DFT results

elpasolite Cs2LiYCl6, uniaxial strain ∥ [110]: +2% / DFT-HSE06 / calculated minimum vertical band gap: 6.356 eV [experiment: unstrained Cs2LiYCl6 (Fm-3m): band gap = 7.5 eV (estimate from optical spectroscopy)]
GeS in R3m, #160 / GW (G0W0 from PBE) (remark: doubtful: the gap is so narrow that the bands may be crossed or inverted) / calculated minimum vertical band gap: 0.144 eV [experiment: GeS (Pnma): smallest direct gap = 1.7 eV (single crystal, 20 K, photoreflectance)]
BaSrTi2O6 in P4/mmm / LDA+U / calculated minimum vertical band gap: 2.360 eV [experiment: BaSrTi2O6 (alloy, Pm-3m): smallest direct gap = 3.96 eV (film, optical transmittance)]
tetragonal BaTiO3 in P4mm, #99 / GW (G0W0 from LDA) / calculated minimum vertical band gap: 3.979 eV [experiment: smallest direct gap = 3.13 eV (tetragonal, single crystal, 298 K, from k^2 extrapolation, optical absorption edge)]
Al2NP in P3m1, #156, external pressure of 10 GPa / HSEsol / calculated minimum vertical band gap: 0.216 eV
Sc2AlN3 in R3 / rVV10 / calculated minimum vertical band gap: 2.417 eV
ordered Si0.5Ge0.5 in Pmma, #51, biaxially strained by -2% in the (010) plane / DFT-PBE / calculated minimum vertical band gap: 0.410 eV
GeSe, free-standing 2D crystal / DFT-PBEsol / calculated minimum vertical band gap: 0.859 eV
YInAlN3 in P21, #4 / PBE0 / calculated minimum vertical band gap: 4.059 eV
β-GaSe in P63/mmc / PBE+D4 / calculated minimum vertical band gap: 0.848 eV [experiment: smallest direct gap = 1.97 eV (powder, diffuse reflectance)]
YScGa2O6 in P-3m1, #164, biaxially strained by +1.5% in the (10-10) plane / DFT-PBEsol / calculated minimum vertical band gap: 2.826 eV
HgZnSe2 in P63mc, on the lattice of HgZnS2 / DFT-PBE (remark: doubtful: the gap is so narrow that the bands may be crossed or inverted) / calculated minimum vertical band gap: 0.080 eV
ScGa2AlN4 in P-42m / HSEsol / calculated minimum vertical band gap: 4.161 eV
InAlPAs in Pmm2, +2% uniaxial strain along [100], other dimensions held / MS2 / calculated minimum vertical band gap: 1.535 eV
α-PbO2-type SiO2 / DFT-PBE / calculated minimum vertical band gap: 5.412 eV [experiment: SiO2 (P42/mnm): optical gap = 8.75 eV (single crystal, 290 K, optical absorption threshold)]
ordered Ga0.25Al0.75N in P-43m, #215, biaxially strained by +2% in the (001) plane / revPBE / calculated minimum vertical band gap: 3.209 eV [experiment: Ga0.25Al0.75N (alloy, wurtzite, P63mc): band gap = 5.25 eV (film, 300 K, deep-UV photoluminescence)]
KNbO3 in Pm-3m, #221, (001) biaxial strain, ε_∥ = +2%, ε_⊥ = 0 / GW (G0W0 from LDA) / calculated minimum vertical band gap: 3.165 eV
Ga4Al3As7 in R3m, #160, R3m atomic arrangement with 29% mixed pairs / DFT-PBEsol / calculated minimum vertical band gap: 0.783 eV
GaAl2PAs2 in P3m1, #156, biaxially strained by -1% in the (0001) plane / PBE0@PBE / calculated minimum vertical band gap: 3.037 eV
TeBr2 in P42/mnm, #136 / DFT-HSE06 / calculated minimum vertical band gap: 1.479 eV
ordered Mo0.75W0.25Se2, free-standing 2D crystal / DFT-PBE (remark: doubtful: the gap is so narrow that the bands may be crossed or inverted) / calculated minimum vertical band gap: 0.039 eV
ordered Sn0.5Ge1.5SiN4 in Pm, #6, -1.5% [100] uniaxial strain, lateral dimensions fixed / HSE06@PBE / calculated minimum vertical band gap: 3.677 eV
Mg2ZnO3 in P3m1, #156, biaxially strained by +0.8% in the (0001) plane / PBEsol+D3 / calculated minimum vertical band gap: 1.954 eV
Ba3SrNb2O9 in P63/mmc, #194, (0001) biaxial strain, ε_∥ = -2.25%, ε_⊥ = 0 / DFT-r2SCAN / calculated minimum vertical band gap: 3.996 eV
AlGaAs2 in Pm / DFT-r2SCAN / calculated minimum vertical band gap: 1.382 eV
TiO2-II / PBEsol0 / calculated minimum vertical band gap: 4.869 eV [experiment: TiO2 (anatase, I41/amd): smallest direct gap = 3.5 eV]
ordered Mg0.5Zn0.5O in P3m1, #156, biaxially strained by -1.5% in the (0001) plane / HSE06@PBE / calculated minimum vertical band gap: 3.103 eV [experiment: Mg0.5Zn0.5O (alloy, P63mc): band gap = 4.5 eV (film)]
Ge3P4 in P31c, #159 / HSE06@PBE / calculated minimum vertical band gap: 0.579 eV
TaNbO5 in Pmm2, #25 / DFT (LDA) / calculated minimum vertical band gap: 2.514 eV
SnGeSi6 in P-42m, +0.75% uniaxial strain along [110] / DFT-PBEsol (remark: doubtful: the gap is so narrow that the bands may be crossed or inverted) / calculated minimum vertical band gap: 0.048 eV
Sc2InN3 in I4/mmm, #139 / WC / calculated minimum vertical band gap: 0.477 eV
SnGeSiS6 in Cc, #9 / PBE0@PBE / calculated minimum vertical band gap: 3.552 eV